HSE run on RuKO3 (Pm-3m) finished: DOS within ~0.2 eV of EF = 0.581 states/eV per atom, G_Hill = 93.16 GPa, E_VRH = 242.3 GPa, C11 = 299.9 GPa, C12 = 153.4 GPa, C44 = 109.4 GPa
r²SCAN run on Ag3CuS2 (I41/a), -1.6% biaxial strain in the (001) plane finished: V/N = 18.9 Å3/atom [lab value: unstrained Ag3CuS2 (I41/amd): volume = 18.41 Å³/atom (diffraction)]